[PBE+D3(BJ)] SSeTi (P-3m1, no. 164), two-dimensional structure, thickness of 3 layers (remark: doubtful): electron affinity = 5.77 eV
[HSE06@PBE] SnSSe (P2/m), sheet, 2 layers: calculated smallest direct gap = 1.625 eV
[PBE] NTa (P-6m2, no. 187): volume = 10.9 Å³/atom; vs measured: volume 10.78 Å³/atom (diffraction)
[PET-OMAD-S (machine-learned potential)] Sb₂SnTe₄ (R-3m, no. 166) (remark: doubtful: it includes the strain energy of another functional's geometry): formation energy = -0.17 eV/atom; vs measured: formation enthalpy -143.6 kJ/mol (298 K, EMF measurements)
[WC] InGaP2 (P3m1), neutral In vacancy, 36-atom cell, from the pure elements (remark: doubtful: it includes the strain energy of another functional's geometry): formation energy = 3.62 eV
[optB88-vdW] ordered Sn₀.₆Si₀.₂Ge₀.₂ (Pm, no. 6) (remark: doubtful: it includes the strain energy of another functional's geometry): formation energy = 0.10 eV/atom
[r2SCAN] HfN₄Nb₃ (Imm2, no. 44): density of states within about 0.2 eV of the Fermi level = 0.338 states/eV per atom
[PBE] ZnO, (10-10) film, about 11 Å thick, with Mg for the outermost Zn: electron affinity = 3.91 eV
[MACE-MPA-0 (machine-learned potential)] Heusler MnCo2Si (Fm-3m), (110) surface, 5.9 Å film: surface energy = 1.94 J/m2
[PBE+D3(BJ)] wurtzite AlN, (10-10) facet, 8.1 Å thick film: ionization energy = 5.71 eV; vs measured: AlN (P63mc): ionisation energy 9.5 eV (air-exposed epitaxial film, unchanged after sputter and anneal, synchrotron ARUPS)
[PBE+D3(BJ)] S₄SnZr (P2/m, no. 10), two-dimensional structure, thickness of 4 layers: cleavage energy = 0.38 J/m2
[MACE-MPA-0 (machine-learned potential)] Ca₃Hf₂O₁₂Sn₂Sr (P-4, no. 81): highest zone-centre vibration of the computed cell = 788.7 cm⁻¹
[PBE] Cd₂HgS₅Zn₂ (R3m, no. 160): mean electron effective mass = 0.10 m_e
[PBE] Al₂As₂Ga₂NP (Cm, no. 8): mean distance from P to its 4 nearest neighbours = 2.446 Å, mean distance from As to its 4 nearest neighbours = 2.433 Å
[revPBE] O₄TiW (Imm2, no. 44), (100) facet, 6.0 Å thick film (remark: doubtful: the gap is so narrow that the bands may be crossed or inverted): calculated smallest direct gap = 0.102 eV
[PBEsol] ScAlO3 (R32), Ga substituting for Al, 1 in 8: substitution energy = 2.81 eV
[PBE] HfO₈Ti₂V (Cm, no. 8): density = 4.893 g/cm³, mean distance to the nearest neighbour = 1.862 Å, lattice constant a = 12.57 Å, lattice constant b = 3.829 Å, lattice constant c = 6.674 Å, β of the conventional cell = 106.8 °
[PBE0@PBE] ordered MgS₀.₅Te₀.₅ (Cm, no. 8), bismuth-on-tellurium substitution, 1 in every 8, with +2.4% equibiaxial strain parallel to (11-20) in the ordered crystal's frame (remark: doubtful): calculated widest gap near the Fermi level = 1.541 eV, calculated gap between filled and empty levels = 1.541 eV
[PET-OMat-S (machine-learned potential)] IrO₄W (Cmmm, no. 65), (100) facet, 13.1 Å thick film: surface energy = 1.56 J/m2
[LDA] N₂OSiZr (Cc, no. 9) (remark: doubtful): hole mass (harmonic mean over directions) = 1.892 m_e
[HSE06] Ba3B6SnGeO16 (P1) (remark: doubtful: it includes the strain energy of another functional's geometry): energy of mixing from Ba3B6Ge2O16 and Ba3B6Sn2O16 in the P-1 structure = 7.335 meV/atom
[PBE] Al₅InN₆ (P2/m, no. 10), neutral nitrogen vacancy (site 3 of 4), vs. pure elements, 24 atoms/cell (remark: doubtful: it includes the strain energy of another functional's geometry): formation energy = 4.18 eV
[PET-OMat-S (machine-learned potential)] Ag₃Zn (C2/m, no. 12), (010) facet, 5.7 Å thick film: surface energy = 0.89 J/m2
[PET-OMat-S (machine-learned potential)] Ge₄SSeTe₂ (Pm, no. 6), neutral selenium on the tellurium site (site 1 of 2), biaxial ε_∥ = -1.5%, (010) plane in the ordered lattice's basis, cell size 32 atoms, μ_i at pure-element values: formation energy = -0.40 eV
[LDA (VWN)] hcp Mg (P6₃/mmc, no. 194), (10-10) facet, 16.5 Å thick film: density of states within about 0.2 eV of the Fermi level = 0.497 states/eV per atom
[PBE] Al₄Li₉ (C2/m, no. 12), (001) facet, 15.5 Å thick film (remark: doubtful: it includes the strain energy of another functional's geometry): surface energy = 0.71 J/m2
[PBE] AlAs₂Ga₂P (Imm2, no. 44): calculated widest gap near the Fermi level = 1.071 eV, calculated gap between filled and empty levels = 1.071 eV
[HSE06@PBE] BiInSe₃ (R3m, no. 160), two-dimensional structure, thickness of 2 layers: calculated band gap = 1.17 eV; vs measured: BiInSe3 (alloy, R-3m): band gap 0.85 eV (film, optical)
[PBE] Ge₄NbTi (F222, no. 22), (110) facet, 4.4 Å thick film: mean distance to the nearest neighbour = 2.551 Å, distance between the film's outermost nuclei = 3.901 Å, shortest distance between two atoms = 2.537 Å
[LDA] ordered AlP₀.₇₅As₀.₂₅ (R3m, no. 160), (11-20) facet, 9.8 Å thick film: calculated band gap = 0.84 eV
[BLYP] Pd5CdSe (P4/mmm), Pt substituting for Pd (11-fold site), 20% Pt: density of states within about 0.4 eV of the Fermi level = 0.357 states/eV per atom
[MS2] SSeSnZn (R3m, no. 160): calculated smallest direct gap = 1.202 eV